HSE06 hybrid DFT predicts that antiperovskite Ca3SnO [Pm-3m] has a volume of 22.6 Å3/atom. Experiment gives it a volume of 22.59 Å³/atom (diffraction).

DFT-LDA gives VTe [Cmcm, No. 63] (+2% biaxial strain in the (001) plane) a magnetic moment of 0.00 μ_B/atom.

r2SCAN meta-GGA predicts that V2Co2O7 [C2/c, No. 15] has a volume of 13.2 Å3/atom. Measurements on V2Co2O7 (P21/c) find a volume of 11.71 Å³/atom (diffraction).

HSE06 hybrid DFT gives FePtF6 [P-31c] (spins ferromagnetic) a calculated band-gap energy of 0.00 eV.

r2SCAN meta-GGA predicts that CaHfO3 [R-3] has a polycrystalline shear modulus in the Voigt-Reuss-Hill approximation of 66.48 GPa, a Young's modulus (Voigt–Reuss–Hill average) of 172.9 GPa, a c11 of 279.1 GPa, a c12 of 136.0 GPa and a c13 of 82.20 GPa.

PET-MAD-S 1.6 (machine-learned potential) predicts that GaAg2Mg6 [P-3m1, No. 164] has a volume of 19.4 Å3/atom.

HSE06 hybrid DFT gives GaAu2NiSc4 [R-3m, No. 166] a formation energy of -0.71 eV atom⁻¹.

SOGGA11 predicts that VHf2TiO8 [C222, No. 21] has a density of states N(E) averaged over approximately EF ± 0.4 eV of 0.301 states/eV per atom, a spin polarization near the Fermi level of 87.98 % and a largest local spin magnetic moment μ_spin of 0.894 μB.

SevenNet-0 (machine-learned potential) gives CdAl5Sr4 [Amm2, No. 38] (remark: doubtful: it relaxed to a cell whose proportions differ from the given one's by over 8%) a polycrystalline shear modulus in the Voigt-Reuss-Hill approximation of 11.29 GPa, a Young's modulus (Voigt–Reuss–Hill average) of 30.31 GPa, a Poisson's ratio (Hill) of 0.342, a polycrystalline longitudinal elastic wave velocity vl of 3.846 km s⁻¹, a transverse acoustic velocity vT in polycrystalline form of 1.883 km s⁻¹ and a Debye temperature ΘD from the average sound velocity of 200.1 K.

GGA-PBEsol gives PbSbAsO6 [P312, No. 149] (on the lattice of BaSbAsO6) a me* of 0.33 m_0.

SCAN gives orthorhombic U a density of states N(E) averaged over approximately EF ± 0.2 eV of 1.847 states/eV per atom and a mean Fermi speed of 3.211 10⁵ m/s.

GGA-PBEsol gives Zn3Cr [I4/mmm, No. 139] (spins ferromagnetic) a volume of 13.4 Å3/atom.